Simulation summary

Compound; Space group; System; Theory; Remark; Atomic volume [Å³ per atom]; expt.
GaSCl; R3m; -; PET-MAD-S 1.6+D3(BJ) (machine-learned potential); -; 23.3; -
Pb4SSe2Te; P2/m; at a pressure of 1.5 GPa; DFT-PBEsol; -; 28.2; -
Ti2V3Rh; R-3m; -; r2SCAN+D3(BJ)-ATM; -; 14.6; -
Mg2Hg3S5; I-4m2; -; WC; -; 23.9; -
AgMnTiTe4; Imma; -; DFT-r2SCAN; -; 28.3; -
post-perovskite magnesium metagermanate; Cmcm; (001) in-plane biaxial strain of -0.5%; LAK; -; 9.2; unstrained MgGeO3 (C2/c): volume = 10.88 Å³/atom (293 K, diffraction)
Nb2Mo3Se10; Cm; -2.4% biaxial strain in the (001) plane; r2SCAN+D3(BJ); -; 20.1; -
Sn3Si3N8; Pm; -; DFT-r2SCAN; -; 13.3; -
C28H30O2S2; P-1; at a pressure of 2 GPa; rVV10; -; 8.3; C28H30O2S2 (P-1) at ambient pressure: volume = 9.95 Å³/atom (293 K, diffraction)
Ta2MoGe2Si4; C2; -; PET-OMat-S (machine-learned potential); -; 14.9; -
HfZr2S6; P-31m; -; r2SCAN+D3(BJ); -; 22.5; -
Pt10FeNi; P2/m; -; DFT-HSE06; "not the ground state; doubtful"; 15.0; -
Ga2TeSe4; I4/m; +1% strain applied along the [001] axis; SCAN+rVV10; -; 25.9; -
PdCoNi6; Pmm2; -; DFT-PBEsol; -; 11.0; -
LaVO3; Imma; -; DFT-PBEsol; -; 11.7; LaVO3 (Pnma): volume = 12.11 Å³/atom (diffraction)
Ti3MoCu2; P-3m1; -; DFT-PBEsol; -; 14.4; -
Zr2NiSi; Pmma; -; PET-MAD-S 1.6 (machine-learned potential); -; 17.2; -
Na2PtS2; Immm; +1.6% strain applied along the [010] axis; DFT-PBEsol; -; 19.9; -
Ti4FeCu3; P4/mmm; -; DFT-PBEsol; -; 13.6; -
SrCaZn4Al4N8; P1; -; DFT-PBEsol; -; 11.8; -
InGa2AlP4; I-4; -; MACE-MPA-0 (machine-learned potential); -; 22.3; -
LiP2VS6; P2/c; -; rev-vdW-DF2; not the ground state; 19.4; -
bismuth diselenide (BiSe2); C2/m; (001) in-plane biaxial strain of +1.5%; rev-vdW-DF2; -; 28.3; -
Ba2HgMoO6; I4/m; -; CHGNet 0.3.0+D3(BJ) (machine-learned potential); -; 15.4; -
Al4Se4TeS; Pmm2; (100) in-plane biaxial strain of +1.5%; CHGNet 0.3.0 (machine-learned potential); -; 28.7; -
KRuS3; R-3m; -; rVV10; -; 22.7; -
delafossite LaCuO2; R-3m; (11-20) in-plane biaxial strain of +3%; DFT-PBEsol; -; 18.3; unstrained LaCuO2 (R-3m): volume = 18.10 Å³/atom (diffraction)
Ti2CoAl5; P4/mmm; -; EAM (force field); -; 16.0; -
Bi12HfO20; I23; -; DFT-HSE06; -; 16.4; -
CClN; I4mm; at a pressure of 4 GPa; PET-OMAD-S+D3(BJ) (machine-learned potential); -; 17.1; CClN (Pmmn) at ambient pressure: volume = 21.63 Å³/atom (diffraction)
Hg4ZnSeTe4; I-4m2; -1% biaxial strain in the (001) plane; DFT-PBEsol; -; 31.9; -
VAu2; Cmcm; -; DFT-PBEsol; -; 16.0; volume = 15.93 Å³/atom (diffraction)